DFT results

HSE06 predicts that chalcopyrite CdSiAs2 has a calculated least direct gap of 1.52 eV and a calculated band gap with spin-orbit coupling of 1.47 eV. Experimentally, it has a band gap of 1.6 eV and a band gap of 1.52 eV.
HSE06 predicts that NaAgO [I4/mmm] has a calculated band gap of 2.40 eV.
PBEsol against the same mixture relaxed again gives WMnPt6 [P4/mmm] (compare: mixture) an energy in PBEsol above the mixture of its competing phases of 51 meV per atom.
r²SCAN gives Sc3Zr5N8 [R-3m] an elongation of the equilibrium shape of 1, a flatness of the equilibrium shape of 1, a share of the equilibrium shape on its main form of face of 100 %, a mean surface energy of the equilibrium shape of 1.518 J/m² and a formation energy of a 5 nm particle of -1.894 eV per atom.
r²SCAN+rVV10 predicts that La2Cu2In [P4/mbm] has a surface energy of the lowest termination of the easiest face of 0.99 J/m² and a work function of the lowest termination of the easiest face of 2.92 eV.
r²SCAN gives scheelite-type KTcO4 a density of 3.31 g/cm³, an energy above competing phases of -158 meV/atom and a cohesive energy of 4.92 eV/atom.
r²SCAN gives the (10-12) surface of Sr2CaO3 [P-3m1] an ionization potential of 3.85 eV.
r²SCAN predicts that CaRhAs2 [Pnma] has a net magnetic moment of 0.00 μB per atom.
r²SCAN+rVV10 gives Rb2Ag2SnSe4 [C222] a bulk modulus of 20 GPa.
r²SCAN gives a (1 1 1)-oriented surface of PrIr2Zn4 [P42/mnm] a work function of 3.78 eV.
r²SCAN+rVV10 predicts that the (10-110) surface of BaSr4O5 [R-3m] has a semilocal ionisation energy of 3.94 eV and a semilocal electron affinity of 0.76 eV.
the study of doping limits (r²SCAN, against HSE06's band edges) predicts that BeP2 [I41/amd] has a p-type doping limit above the valence-band top of -0.82 eV and a n-type doping limit below the conduction-band bottom of -1.814 eV.
r²SCAN+U+rVV10 gives CrP2O7 [P21] a density of 3.10 g/cm³ and an energy above competing phases of 29 meV/atom.
the RPA on the rivals' mixture (on r²SCAN's orbitals) predicts that CaTi2O4 [Cmcm] has an energy above the rivals' mixture by the RPA of 20 meV per atom.
r²SCANh predicts that NaYTe4 [P4/nbm] has a net magnetic moment of 0.00 μB per atom.
r²SCAN+rVV10 gives Cu2SiS3 [Cmc21] a formation energy of -0.55 eV per atom.